Simulation summary

C26H38Cl2N2O4Ru2 [#2] was studied in hybrid DFT (HSE06), where its calculated least direct gap equals 3.34 eV and its calculated band gap with spin-orbit coupling equals 3.32 eV.

Within hybrid DFT (HSE06), BaAs2F12 [#2] is found to have a calculated least direct gap of 8.02 eV and a calculated band gap with spin-orbit coupling of 8.02 eV.

beta-Ni2As2O7 [C2/m] was studied in GW (G₀W₀@r2SCAN), where its calculated least direct gap equals 4.44 eV, its calculated band gap with spin-orbit coupling equals 4.38 eV, its quasiparticle weight at valence top equals 0.70 and its quasiparticle weight at conduction bottom equals 0.81.

Within hybrid DFT (HSE06), UAuTlTe3 [#11] is found to have a calculated least direct gap of 0.43 eV.

Within hybrid DFT (HSE06), K2Sc2NpO6 [C2/m] is found to have a calculated least direct gap of 3.57 eV.

Within hybrid DFT (HSE06), Ag3NbI2F6 [C2/m] is found to have a calculated least direct gap of 3.34 eV, a calculated band gap with spin-orbit coupling of 3.27 eV and a calculated least direct gap with spin-orbit coupling of 3.31 eV.

Within r2SCAN+rVV10, Ga3KBr8 [#12] is found to have a calculated least direct gap of 3.46 eV.

Within hybrid DFT (HSE06), HfSc3Na3O8 [#166] is found to have a calculated least direct gap of 5.81 eV, a calculated band gap with spin-orbit coupling of 5.76 eV and a calculated least direct gap with spin-orbit coupling of 5.76 eV.

CrY2O6 [#15] was studied in GW (G₀W₀@r2SCAN), where its calculated least direct gap equals 3.75 eV, its quasiparticle weight at valence top equals 0.74, its quasiparticle weight at conduction bottom equals 0.72, its calculated band gap with spin-orbit coupling equals 3.75 eV and its calculated least direct gap with spin-orbit coupling equals 3.75 eV.

Al2CdBr6Cl2 [#147] was studied in hybrid DFT (HSE06), where its calculated least direct gap equals 4.35 eV and its calculated band gap with spin-orbit coupling equals 4.25 eV.

Within hybrid DFT (HSE06), SnAg6Te4 [#42] is found to have a calculated least direct gap of 0.51 eV, a calculated band gap with spin-orbit coupling of 0.23 eV and a calculated least direct gap with spin-orbit coupling of 0.39 eV.

Within hybrid DFT (HSE06), NaCeScCl6 [C2/c] is found to have a calculated least direct gap of 1.50 eV.

CsCrP2O7 [P21/c] was studied in hybrid DFT (HSE06), where its calculated least direct gap equals 4.92 eV.

Within hybrid DFT (HSE06), CuGaF6 [C2/m] is found to have a calculated least direct gap of 3.95 eV.

Within hybrid DFT (HSE06), SrAl2O(BO3)2 [R32] is found to have a calculated least direct gap of 6.42 eV and a calculated band gap with spin-orbit coupling of 6.39 eV.

NiCu2GeS4 [#5] was studied in hybrid DFT (HSE06), where its calculated least direct gap equals 1.44 eV. As measured, NiCu2GeS4 (I-4) has a band gap of 1.8 eV (film).

Tl2PrBiS4 [P2/m] was studied in hybrid DFT (HSE06) (remark: 4f levels left out), where its calculated least direct gap equals 1.73 eV.

Zn2PbCs2Te4 [#12] was studied in hybrid DFT (HSE06), where its calculated least direct gap equals 1.73 eV, its calculated band gap with spin-orbit coupling equals 1.23 eV and its calculated least direct gap with spin-orbit coupling equals 1.50 eV.

NbYBa2O6 [#12] was studied in hybrid DFT (HSE06), where its calculated least direct gap equals 4.61 eV and its calculated band gap with spin-orbit coupling equals 4.60 eV. In experiments on NbYBa2O6 (Fm-3m), the band gap is 3.8 eV (powder, diffuse reflectance).

Within DFT (r2SCAN), SnKCs2F8 [#10] is found to have a calculated least direct gap of 2.24 eV and a calculated band gap with spin-orbit coupling of 2.23 eV.

Within hybrid DFT (HSE06), NiPbSr2O5 [#36] is found to have a calculated least direct gap of 1.58 eV and a calculated band gap with spin-orbit coupling of 1.60 eV.

ZrBaCl6 [#15] was studied in hybrid DFT (HSE06), where its calculated least direct gap equals 4.73 eV and its calculated band gap with spin-orbit coupling equals 4.66 eV.

Within hybrid DFT (HSE06), In2MnGeO6 [#146] is found to have a calculated least direct gap of 2.03 eV.

Within hybrid DFT (HSE06), AlHg2KBr4 [#1] is found to have a calculated least direct gap of 2.40 eV, a calculated band gap with spin-orbit coupling of 2.24 eV and a calculated least direct gap with spin-orbit coupling of 2.26 eV.